DFT results

optB88-vdW run on ThTe3 (P21/m) finished: enthalpy of formation = -0.99 eV atom⁻¹
DFT-LDA run on BiSiB₃O₈ (P2₁/c) finished: atomic volume = 9.6 A^3/atom
r²SCAN, with polar phonons by Feynman's polaron run on Ca₂SiC₂ (Ibam) finished: Fröhlich polaron mass for electrons = 0.316 mₑ, phonon-renormalized hole mass (Fröhlich polaron) = 0.322 mₑ
r²SCAN+rVV10 run on CaMgInP₂ (R3̄m) finished: calculated bandgap energy = 1.12 eV
DFT (r2SCAN) run on Sr₃CaSi₂S₈ (P1) finished: net magnetization = 0.00 Bohr magnetons per atom
r²SCAN+rVV10 run on Na3H3Se2S (P21/m) finished: enthalpy of formation = -0.74 eV atom⁻¹
DFT (r2SCAN) run on Th₂CP (R3̄m) finished: atomic volume = 22.3 A^3/atom
DFT (r2SCAN) run on NaYCu₂P₂ (P3̄m1) finished: atomic volume = 17.9 A^3/atom
scattering in proportion to the density of states in r²SCAN with spin-orbit coupling run on Sr₂BeN₂ (I4/mmm), temperature: 300, doping: 20 finished: Seebeck coefficient at 300 K and an electron concentration of 10²⁰ cm⁻³ with a scattering rate proportional to the density of states = -22 μV K⁻¹, p-type Seebeck coefficient S (10²⁰ cm⁻³, 300 K, DOS-proportional scattering) = 118 μV K⁻¹
r²SCAN, for the best-conducting or the mean polarisation run on LiAlSn (P6₃mc) finished: photon energy at which the interband ε2 reaches 1 for the best-conducting or the mean polarization = 0.82 eV
DFT (r2SCAN) run on La₂Pd₂O₅ (P4₂/m) finished: atomic volume = 14.1 A^3/atom; vs experiment: volume 14.05 Å³/atom (diffraction)
hybrid DFT (HSE06) run on antifluorite disodium oxide finished: calculated bandgap energy = 3.55 eV